{"formula": "Ag2LiScCl6", "sg": "Fm-3m", "case": "at 3 gigapascals", "xc": "PBE", "volume [Å³ per atom]": 22.0}
{"formula": "γ-copper monobromide", "xc": "GFN1-xTB (tight binding)", "volume [Å³ per atom]": 24.5, "experiment": "volume = 23.03 Å³/atom (diffraction)"}
{"formula": "Zn3SSeTe", "sg": "P3m1", "xc": "Stillinger-Weber (force field)", "volume [Å³ per atom]": 23.9}
{"formula": "AuGaGeTe4", "sg": "C2", "xc": "PET-MAD-S 1.6 (machine-learned potential)", "volume [Å³ per atom]": 31.2}
{"formula": "Li3Co3AgO6", "sg": "P1", "xc": "PBE+U", "volume [Å³ per atom]": 11.8}
{"formula": "cubic CsMnF3", "sg": "Pm-3m", "xc": "PBEsol", "remark": "not the ground state", "volume [Å³ per atom]": 15.9}
{"formula": "LiGaSe2 (lithium gallium diselenide)", "sg": "R3m", "case": "Pm-type order, 50% pairs of dissimilar atoms", "xc": "SevenNet-l3i5 (machine-learned potential)", "volume [Å³ per atom]": 24.3, "experiment": "LiGaSe2 (Pna21): volume = 22.98 Å³/atom (diffraction)"}
{"formula": "BaCuSnO4", "sg": "I4mm", "case": "at 5 gigapascals", "xc": "PBEsol", "volume [Å³ per atom]": 13.1}
{"formula": "SrPbCuO3", "sg": "Imm2", "case": "at 5 gigapascals", "xc": "PBEsol", "volume [Å³ per atom]": 13.9}
{"formula": "ordered Mg0.25Zn0.5Hg0.25Se", "sg": "Pmm2", "case": "(001)-plane biaxial strain: -1%", "xc": "MACE-MPA-0 (machine-learned potential)", "volume [Å³ per atom]": 26.0}
{"formula": "MgSnSeTe", "sg": "P4/mmm", "xc": "PBE", "volume [Å³ per atom]": 27.3}
{"formula": "MoPd2NiGe2", "sg": "P-4m2", "case": "(100)-plane biaxial strain: -1.6%", "xc": "PBEsol", "volume [Å³ per atom]": 14.5}
{"formula": "EuNb2O6", "sg": "P4/mmm", "case": "-2% [001] uniaxial strain", "xc": "SevenNet-0 (machine-learned potential)", "volume [Å³ per atom]": 14.1}
{"formula": "PdPtGeSi", "sg": "Pm", "case": "(100)-plane biaxial strain: -1.5%", "xc": "PBE", "volume [Å³ per atom]": 15.8}
{"formula": "TiNbO4", "sg": "I-4m2", "xc": "MACE-MPA-0 (machine-learned potential)", "volume [Å³ per atom]": 12.5}
{"formula": "MnFeCo4Ni2", "sg": "P3m1", "case": "(0001)-plane biaxial strain: +1%", "xc": "MEAM (force field)", "volume [Å³ per atom]": 11.4}
{"formula": "Zr6Al2CO", "sg": "C2/m", "case": "(001)-plane biaxial strain: +2.4%", "xc": "SevenNet-0 (machine-learned potential)", "volume [Å³ per atom]": 18.2}
{"formula": "ordered PbZr0.5Ti0.5O3", "sg": "P4/mmm", "case": "at 1.5 gigapascals", "xc": "PET-OMAD-S (machine-learned potential)", "volume [Å³ per atom]": 13.1}
{"formula": "ordered Sc0.375Ga0.25Al0.375N", "sg": "Cm", "xc": "PBE", "volume [Å³ per atom]": 10.0}
{"formula": "double perovskite Ba2YBiO6", "sg": "Fm-3m", "xc": "PBE", "volume [Å³ per atom]": 16.3, "experiment": "volume = 15.73 Å³/atom (diffraction)"}
{"formula": "AgAuRe2O8", "sg": "I-4", "xc": "PBEsol", "volume [Å³ per atom]": 13.5}
{"formula": "TiFe", "sg": "Pm-3m", "case": "+1.2% biaxial strain in the (001) plane", "xc": "PBE", "volume [Å³ per atom]": 13.2, "experiment": "unstrained TiFe (Pm-3m): volume = 13.18 Å³/atom (diffraction)"}
{"formula": "hexagonal close-packed yttrium", "case": "(0001)-plane biaxial strain: +2.4%", "xc": "PBE", "volume [Å³ per atom]": 34.1, "experiment": "unstrained Y (P63/mmc): volume = 33.01 Å³/atom (diffraction)"}
{"formula": "CdVO2S", "sg": "P4/mmm", "xc": "PBE", "volume [Å³ per atom]": 14.3}
{"formula": "zinc-blende CdS", "sg": "F-43m", "case": "-1% biaxial strain in the (110) plane", "xc": "PBE", "volume [Å³ per atom]": 25.6, "experiment": "unstrained CdS (F-43m): volume = 24.81 Å³/atom (diffraction)"}
{"formula": "ScNbO4 (scandium orthoniobate)", "sg": "P-4m2", "case": "at 3 gigapascals", "xc": "MACE-MPA-0+D3(BJ) (machine-learned potential)", "volume [Å³ per atom]": 10.5}
{"formula": "CsAg3O2", "sg": "P-3m1", "case": "(0001)-plane biaxial strain: +1.6%", "xc": "PBEsol", "volume [Å³ per atom]": 25.1}
{"formula": "ordered Zr0.5Hf0.5Si", "sg": "Pmmm", "xc": "PBEsol", "volume [Å³ per atom]": 17.3}
{"formula": "ZrTaAl4", "sg": "Imma", "xc": "PBE", "volume [Å³ per atom]": 17.1}
{"formula": "ordered CuIn0.5Al0.5O2", "sg": "P-3m1", "xc": "r2SCAN+rVV10", "volume [Å³ per atom]": 11.6}
{"formula": "Cs2TiCl6", "sg": "Fm-3m", "case": "at 1.5 GPa", "xc": "PBEsol", "volume [Å³ per atom]": 26.7, "experiment": "Cs2TiCl6 (Fm-3m) at ambient pressure: volume = 29.64 Å³/atom (diffraction)"}
{"formula": "Cd3S2Se", "sg": "Cm", "xc": "PBEsol", "volume [Å³ per atom]": 25.9}